{"formula": "Li3Zn2Co3O8", "sg": "R-3m, rhombohedral", "xc": "r²SCAN+rVV10", "maximum phonon frequency ω_max at the Gamma point (no NAC) [cm⁻¹]": 648, "strongest IR peak wavenumber [cm⁻¹]": 500, "strongest IR peak intensity normalized to the sum of all IR intensities [%]": 31, "maximum IR mode intensity [km/mol per formula unit]": 2839, "total integrated infrared absorption intensity per unit volume [km/mol per Å³]": 67.88}
{"formula": "SnBr2", "sg": "Pnma, orthorhombic", "xc": "r²SCAN+rVV10", "maximum phonon frequency ω_max at the Gamma point (no NAC) [cm⁻¹]": 181, "Raman shift of the most intense peak [cm⁻¹]": 146, "dS/dΩ of the strongest Raman line with ω > 50 cm⁻¹ [10⁻⁹ per cm and steradian]": 1761.8, "Raman efficiency summed over all non-longitudinal modes above 50 cm⁻¹ [10⁻⁹ per cm and steradian]": 4567.2, "contribution of the strongest Raman mode to the total peak area above 50 cm⁻¹ (without longitudinal optical modes) [%]": 39}
{"formula": "SnICl", "sg": "Pnma, orthorhombic", "xc": "r²SCAN+rVV10", "maximum phonon frequency ω_max at the Gamma point (no NAC) [cm⁻¹]": 223, "Raman shift of the most intense peak [cm⁻¹]": 90, "dS/dΩ of the strongest Raman line with ω > 50 cm⁻¹ [10⁻⁹ per cm and steradian]": 2280.7, "Raman efficiency summed over all non-longitudinal modes above 50 cm⁻¹ [10⁻⁹ per cm and steradian]": 7840.5, "contribution of the strongest Raman mode to the total peak area above 50 cm⁻¹ (without longitudinal optical modes) [%]": 29}
{"formula": "Cs2Rb2(N3)3Cl", "sg": "Pn-3, cubic", "xc": "DFT-r2SCAN", "maximum phonon frequency ω_max at the Gamma point (no NAC) [cm⁻¹]": 2126, "Raman efficiency of the most intense line between 120 and 400 cm⁻¹ [10⁻⁹ per cm and steradian]": 242.0, "Raman efficiency summed over all non-longitudinal modes between 120 and 400 cm⁻¹ [10⁻⁹ per cm and steradian]": 486.4, "area of the dominant Raman band in the 120–400 cm⁻¹ window normalised to the whole-spectrum area [%]": 21}
{"formula": "α-BeCl2", "xc": "r²SCAN+rVV10", "maximum phonon frequency ω_max at the Gamma point (no NAC) [cm⁻¹]": 694, "Raman shift of the most intense peak [cm⁻¹]": 338, "dS/dΩ of the strongest Raman line with ω > 50 cm⁻¹ [10⁻⁹ per cm and steradian]": 68.5, "Raman efficiency summed over all non-longitudinal modes above 50 cm⁻¹ [10⁻⁹ per cm and steradian]": 133.7, "contribution of the strongest Raman mode to the total peak area above 50 cm⁻¹ (without longitudinal optical modes) [%]": 51}
{"formula": "NiSi4", "sg": "R-3m, rhombohedral", "xc": "DFT-r2SCAN", "maximum phonon frequency ω_max at the Gamma point (no NAC) [cm⁻¹]": 502, "minimum optical vibrational frequency [cm⁻¹]": 43, "RMS phonon frequency [cm⁻¹]": 297}
{"formula": "IrS2", "sg": "Pa-3", "xc": "DFT-r2SCAN", "maximum phonon frequency ω_max at the Gamma point (no NAC) [cm⁻¹]": 417, "minimum optical vibrational frequency [cm⁻¹]": 107, "RMS phonon frequency [cm⁻¹]": 284}
{"formula": "Sn2OF2", "sg": "C2/m, monoclinic", "xc": "r²SCAN+rVV10", "maximum phonon frequency ω_max at the Gamma point (no NAC) [cm⁻¹]": 638, "position of the strongest Raman peak between 120 and 400 cm⁻¹ [cm⁻¹]": 208, "Raman efficiency of the most intense line between 120 and 400 cm⁻¹ [10⁻⁹ per cm and steradian]": 489.3, "Raman efficiency summed over all non-longitudinal modes between 120 and 400 cm⁻¹ [10⁻⁹ per cm and steradian]": 1322.6, "area of the dominant Raman band in the 120–400 cm⁻¹ window normalised to the whole-spectrum area [%]": 22}
{"formula": "TiTa2SnH2", "sg": "Pmmm, orthorhombic", "xc": "DFT-r2SCAN", "maximum phonon frequency ω_max at the Gamma point (no NAC) [cm⁻¹]": 1610, "minimum optical vibrational frequency [cm⁻¹]": 84, "frequency ω for in-phase motion of hydrogen and its periodic copies [cm⁻¹]": 1304}
{"formula": "BaRh2P2", "sg": "I4/mmm, tetragonal", "xc": "DFT-r2SCAN", "maximum phonon frequency ω_max at the Gamma point (no NAC) [cm⁻¹]": 380, "minimum optical vibrational frequency [cm⁻¹]": 80, "RMS phonon frequency [cm⁻¹]": 223}
{"formula": "kieserite-type MgSeO4·H2O", "xc": "DFT-r2SCAN", "maximum phonon frequency ω_max at the Gamma point (no NAC) [cm⁻¹]": 3301, "Raman efficiency of the most intense line between 700 and 1400 cm⁻¹ [10⁻⁹ per cm and steradian]": 90.0, "Raman efficiency summed over all non-longitudinal modes between 700 and 1400 cm⁻¹ [10⁻⁹ per cm and steradian]": 211.1, "area of the dominant Raman band in the 700–1400 cm⁻¹ window normalised to the whole-spectrum area [%]": 20}
{"formula": "GeBrF", "sg": "Pnma, orthorhombic", "xc": "r²SCAN+rVV10", "maximum phonon frequency ω_max at the Gamma point (no NAC) [cm⁻¹]": 357}
{"formula": "CaPd2Au3", "sg": "P6/mmm, hexagonal", "xc": "DFT-r2SCAN", "maximum phonon frequency ω_max at the Gamma point (no NAC) [cm⁻¹]": 211, "minimum optical vibrational frequency [cm⁻¹]": 28, "frequency ω for in-phase motion of calcium and its periodic copies [cm⁻¹]": 102}
{"formula": "KSnSb", "sg": "P6_3mc, hexagonal", "xc": "DFT-r2SCAN", "maximum phonon frequency ω_max at the Gamma point (no NAC) [cm⁻¹]": 179, "strongest IR peak wavenumber [cm⁻¹]": 115, "strongest IR peak intensity normalized to the sum of all IR intensities [%]": 43, "maximum IR mode intensity [km/mol per formula unit]": 86, "total integrated infrared absorption intensity per unit volume [km/mol per Å³]": 1.83}
{"formula": "ZnB2S4", "sg": "I-4, tetragonal", "xc": "DFT-r2SCAN", "maximum phonon frequency ω_max at the Gamma point (no NAC) [cm⁻¹]": 680, "position of the strongest Raman peak between 120 and 400 cm⁻¹ [cm⁻¹]": 290, "Raman efficiency of the most intense line between 120 and 400 cm⁻¹ [10⁻⁹ per cm and steradian]": 332.4, "Raman efficiency summed over all non-longitudinal modes between 120 and 400 cm⁻¹ [10⁻⁹ per cm and steradian]": 657.7, "area of the dominant Raman band in the 120–400 cm⁻¹ window normalised to the whole-spectrum area [%]": 39}
{"formula": "Rb2Sr(TeO3)2", "sg": "P-3", "xc": "DFT-r2SCAN", "maximum phonon frequency ω_max at the Gamma point (no NAC) [cm⁻¹]": 810, "strongest IR peak wavenumber [cm⁻¹]": 733, "strongest IR peak intensity normalized to the sum of all IR intensities [%]": 60, "maximum IR mode intensity [km/mol per formula unit]": 2336, "total integrated infrared absorption intensity per unit volume [km/mol per Å³]": 14.35}
{"formula": "LaPdIn4", "sg": "Cmcm", "xc": "DFT-r2SCAN", "maximum phonon frequency ω_max at the Gamma point (no NAC) [cm⁻¹]": 194, "minimum optical vibrational frequency [cm⁻¹]": 44, "frequency ω for in-phase motion of lanthanum and its periodic copies [cm⁻¹]": 94}
{"formula": "YBiI6", "sg": "P-31m, trigonal", "xc": "DFT-r2SCAN", "maximum phonon frequency ω_max at the Gamma point (no NAC) [cm⁻¹]": 185, "Raman shift of the most intense peak [cm⁻¹]": 122, "dS/dΩ of the strongest Raman line with ω > 50 cm⁻¹ [10⁻⁹ per cm and steradian]": 1107.5, "Raman efficiency summed over all non-longitudinal modes above 50 cm⁻¹ [10⁻⁹ per cm and steradian]": 2717.6, "contribution of the strongest Raman mode to the total peak area above 50 cm⁻¹ (without longitudinal optical modes) [%]": 41}
{"formula": "Ta2WH2", "sg": "I4/mmm", "xc": "DFT-r2SCAN", "maximum phonon frequency ω_max at the Gamma point (no NAC) [cm⁻¹]": 1270, "minimum optical vibrational frequency [cm⁻¹]": 123, "frequency ω for in-phase motion of hydrogen and its periodic copies [cm⁻¹]": 1191}
{"formula": "CaAg2Al3", "sg": "P6/mmm, hexagonal", "xc": "DFT-r2SCAN", "maximum phonon frequency ω_max at the Gamma point (no NAC) [cm⁻¹]": 394, "minimum optical vibrational frequency [cm⁻¹]": 103, "frequency ω for in-phase motion of calcium and its periodic copies [cm⁻¹]": 161}
{"formula": "scheelite-type AgReO4", "experiment": "highest zone-centre phonon = 943 cm⁻¹ (powder, Raman)", "xc": "r²SCAN+rVV10", "maximum phonon frequency ω_max at the Gamma point (no NAC) [cm⁻¹]": 955, "position of the strongest Raman peak between 700 and 1400 cm⁻¹ [cm⁻¹]": 949, "Raman efficiency of the most intense line between 700 and 1400 cm⁻¹ [10⁻⁹ per cm and steradian]": 3202.6, "Raman efficiency summed over all non-longitudinal modes between 700 and 1400 cm⁻¹ [10⁻⁹ per cm and steradian]": 3526.1, "area of the dominant Raman band in the 700–1400 cm⁻¹ window normalised to the whole-spectrum area [%]": 56}
{"formula": "LiSi8", "sg": "R3m", "xc": "DFT-r2SCAN", "maximum phonon frequency ω_max at the Gamma point (no NAC) [cm⁻¹]": 492, "minimum optical vibrational frequency [cm⁻¹]": 98, "RMS phonon frequency [cm⁻¹]": 333}
{"formula": "LiCu2P2", "sg": "I4/mmm, tetragonal", "xc": "DFT-r2SCAN", "maximum phonon frequency ω_max at the Gamma point (no NAC) [cm⁻¹]": 528, "minimum optical vibrational frequency [cm⁻¹]": 96, "RMS phonon frequency [cm⁻¹]": 226}
{"formula": "AgBiSBr2", "sg": "Cmcm, orthorhombic", "xc": "r²SCAN+D4", "maximum phonon frequency ω_max at the Gamma point (no NAC) [cm⁻¹]": 278, "Raman shift of the most intense peak [cm⁻¹]": 269, "area of the dominant Raman line normalised to that of the whole spectrum [%]": 35}